theta-aluminium oxide (100) (5.8 Å film) was studied in DFT-LDA, where its conduction band minimum below the vacuum level equals 2.8 eV. In experiments on Al2O3 (phase not stated), the electron affinity is 1.92 eV. HfO$_2$ (hafnium dioxide) (Pca2$_1$, orthorhombic) was studied in MACE-MPA-0 (machine-learned potential), where its volume per atom equals 11 A^3/atom. When HfO2 (P21/c) is measured, the volume is 11.53 Å³/atom (diffraction). ReRu (10$\bar{1}$0) (R$\bar{3}$m, rhombohedral) (5.5 Å film) was studied in GGA-PBEsol, where its WF equals 4.7 eV. A sheet of WSSe (P$\bar{3}$m1, trigonal) (4 layers) was studied in vdW-DF-cx, where its computed E$_{gap}$ equals 0.8 eV. In the lab, WSSe (P3m1) shows an optical gap of 1.89 eV (film, 1 layer, 4 K, reflectance contrast and photoluminescence). Within DFT-LDA, Ta substituting for Nb in NbOI2 (C2) (25% Ta) is found to have a computed max. energy gap near E$_F$ of 0.636 eV and a computed HOMO-LUMO energy gap ΔE$_{HL}$ of 0.636 eV. As measured, NbOI2 (C2) has an optical gap of 1.74 eV (nanostructure, 100 nm, optical absorption). Within HSE06@PBE, a sheet of orthorhombic Sb2Se3 (Pnma) (1 layer) is found to have an E$_{vac}$ − E$_{VBM}$ of 5.5 eV. Measurements on Sb2Se3 (orthorhombic, Pbnm setting, Pnma) find an ionisation energy of 5.13 eV ((100) face, XPS valence band edge and secondary electron cut-off). Within GGA-PBE, MnP-type platinum monosilicide (100) (11.3 Å film) is found to have a DOS near E$_F$ (about ±0.2 eV) of 0.290 states/eV per atom. Within DFT-LDA, a sheet of ZnGa$_2$S$_4$ (zinc gallium sulfide) (R$\bar{3}$m, rhombohedral) (2 layers) is found to have a hole effective mass (harmonic mean over directions) of 0.565 m₀. Within r²SCAN, Ti$_2$CN (10$\bar{1}$0) (R$\bar{3}$m, rhombohedral) (3.5 Å film) is found to have a WF of 3.1 eV. A neutral vacant nickel site in MnNiF$_4$ (Cmmm, orthorhombic) (24-atom cell) was studied in WC, where its total spin magnetic moment of the cell equals 12 Bohr magnetons and its maximum local spin moment equals 4.119 Bohr magnetons. Within GGA-PBE, Cd2InGa3O8 (R-3m) is found to have a volumetric mass density of 6.433 g/cm3, an average nearest-neighbor distance of 2.070 angstrom, a lattice parameter along the a axis of 6.208 angstrom, a lattice parameter c of 15.71 angstrom, a mean In–neighbor distance (6 nearest neighbors) of 2.187 angstrom and a mean Ga–neighbor distance (6 nearest neighbors) of 2.046 angstrom. A neutral vacant tin site in Mg$_2$SnSiN$_4$ (I$\bar{4}$, tetragonal) (32-atom cell) was studied in revTPSS, where its total spin magnetic moment of the cell equals 4 Bohr magnetons and its maximum local spin moment equals 0.539 Bohr magnetons. Within GGA-PBE, vacancy-ordered double perovskite caesium hexachloroplumbate(IV) is found to have a lattice parameter along the a axis of 10.80 angstrom, a volumetric mass density of 3.611 g/cm3, an average nearest-neighbor distance of 2.847 angstrom and a shortest interatomic distance of 2.569 angstrom. When it is measured, a = 10.42 Å (K2PtCl6 type). ZnS (Cm) was studied in GGA-PBE, where its lattice parameter along the a axis equals 6.667 angstrom, its b lattice parameter equals 3.849 angstrom and its lattice parameter c equals 19.02 angstrom. Within MACE-MPA-0 (machine-learned potential), Al3PAsSb (Imm2) is found to have an E$_f$ of -0.4 eV/atom. NiSi (Pmmn) was studied in DFT-LDA, where its volume per atom equals 11 A^3/atom. Experiment gives NiSi (Pnma) a volume of 12.15 Å³/atom (diffraction). A neutral bromine antisite on the iodine site in CsGeBr$_2$I (Pm, monoclinic) (30-atom cell) was studied in GGA-PBEsol, where its average outward displacement of the defect's nearest neighbors equals -0.086 angstrom and its maximum atomic displacement in the host lattice equals 0.136 angstrom. Within r²SCAN, aluminum substituting for indium in Zr$_2$InC MAX phase (P6$_3$/mmc, hexagonal) (1 in 8) is found to have a DOS near E$_F$ (about ±0.4 eV) of 0.285 states/eV per atom. Within GGA-PBE, Na$_2$BaMgP$_2$O$_8$ (P$\bar{3}$, trigonal) is found to have a volume per atom of 13 A^3/atom. When it is measured, the volume is 12.17 Å³/atom (diffraction). Within GGA-PBE, rock-salt indium(II) selenide (110) (Fm$\bar{3}$m, cubic) (8.4 Å film) is found to have an average nearest-neighbor distance of 2.835 angstrom, a slab thickness between the outermost nuclei of 6.665 angstrom and a shortest interatomic distance of 2.712 angstrom. Within GGA-PBE, SnGeO$_4$ (P$\bar{4}$2$_1$m, tetragonal) is found to have a volume per atom of 11 A^3/atom. SnGe$_2$O$_6$ (C2/c, monoclinic) was studied in vdW-DF-C09, where its electron effective mass m* equals 0.30 m₀. Within GLLB-SC, the (0001) surface of Ga2Se3 (P6122) (12.8 Å film) is found to have a computed lowest direct bandgap of 2.061 eV. When bulk Ga2Se3 (α, sphalerite, F-43m) is measured, the smallest direct gap is 2.1 eV. CdSnO$_3$ (cadmium metastannate) (C2/m, monoclinic) was studied in optB88-vdW, where its E$_f$ equals -1.5 eV/atom. Substitutional palladium in Ag (elemental silver) (1 in 27) was studied in GGA-PBEsol (remark: doubtful: it includes the strain energy of another functional's geometry), where its substitutional energy equals -0.1 eV. A neutral vacant platinum site in IrPtO$_4$ (P$\bar{3}$m1, trigonal) (24-atom cell, from the pure elements) was studied in SevenNet-0 (machine-learned potential) (remark: doubtful: it includes the strain energy of another functional's geometry), where its E$_f$ equals 2.9 eV. Within PET-OMat-S (machine-learned potential), CsRbSn4Cl5Br5 (P1) is found to have an E$_f$ of -1.3 eV/atom. BaIn2SiGe (I4mm) was studied in GGA-PBEsol, where its volume per atom equals 25 A^3/atom. The (010) surface of GaAl2PAs2 (Imm2) (12.0 Å film) was studied in PBE+SOC, where its conduction band minimum below the vacuum level equals 4.1 eV. TlInP$_2$ (Cm, monoclinic) (under -2% of biaxial strain in the (11-20) plane ({110} on the underlying cubic axes)) was studied in DFT-LDA, where its computed HOMO-LUMO energy gap ΔE$_{HL}$ equals 0.065 eV. Within GGA-PBE, the (10-10) surface of TiNbC2 (R-3m) (3.6 Å film) is found to have an average nearest-neighbor distance of 2.055 angstrom, a slab thickness between the outermost nuclei of 2.309 angstrom and a shortest interatomic distance of 2.040 angstrom. P substituting for As (site 1 of 5) in Ga3Al2As5 (R3m) (1 in 20) was studied in revPBE+D3(BJ) (remark: doubtful: it includes the strain energy of another functional's geometry), where its substitutional energy equals -0.2 eV.